crystal; symmetry; theory; remark; enthalpy of formation [eV atom⁻¹]; experiment
TaO; Fm-3m; MS2; -; -0.9; -
NaAsSe2; R-3m; r2SCAN; -; -0.6; -
TlBiF4; P4/mmm, no. 123; HSE06; -; -2.2; -
PtGe; P4/nmm, no. 129; HSE06; -; -0.5; PtGe (Pnma): formation enthalpy -90.79 kJ/mol (direct synthesis calorimetry)
Ca4CoCuAg2N2; I4/mmm; vdW-DF-cx; doubtful: it includes the strain energy of another functional's geometry; -0.6; -
CsKPdI2Cl2; P2/m, no. 10; HSE06; -; -1.4; -
AgInTe2; P-4m2, no. 115; r2SCAN; -; -0.4; AgInTe2 (I-42d): formation enthalpy -123 kJ/mol
CoNiZnSi; F-43m; HSE06; doubtful; -0.4; -
CuNi5B6; Cm, no. 8; HSE06; -; 0.0; -
TaWMoSi6; Fmm2, no. 42; PET-MAD-S 1.6 (machine-learned potential); -; -0.4; -
Zr2NiAl8; P4/mmm, no. 123; r2SCAN; -; -0.5; -
Sr2Bi2Se7; Imma, no. 74; SevenNet-0 (machine-learned potential); -; -0.8; -
Y4In2O9; Cm, no. 8; LDA; doubtful: it includes the strain energy of another functional's geometry; -3.2; -
Na4TlI5; Immm, no. 71; HSE06; -; -1.3; -
CaAu4P2; R-3m, no. 166; LDA; doubtful: it includes the strain energy of another functional's geometry; -0.3; -
Rh2CuPb; Fm-3m, no. 225; PET-MAD-S 1.6 (machine-learned potential); -; -0.1; -
ordered PtSi0.75Ge0.25; Pm, no. 6; PBEsol; -; -0.7; -
ordered In0.75Al0.25As0.25Sb0.75; Cm, no. 8; r2SCAN+SOC; doubtful: it includes the strain energy of another functional's geometry; -0.3; -
Mg2Pt4Pd2B; I4/mmm, no. 139; vdW-DF2; -; -0.7; -
InAl5AsSb5; P3m1, no. 156; PET-OMat-S+D3(BJ) (machine-learned potential); -; -0.1; -
Pb3CdSn2S6; C2/m; SevenNet-l3i5 (machine-learned potential); -; -0.5; -
TaWRu4Ir2; C2/m, no. 12; r2SCAN+SOC; -; -0.3; -
FrLuSe2; R-3m, no. 166; r2SCAN+D3(BJ)-ATM; -; -1.9; -
Cu7Co; Fm-3m, no. 225; r2SCAN; not the ground state; 0.1; -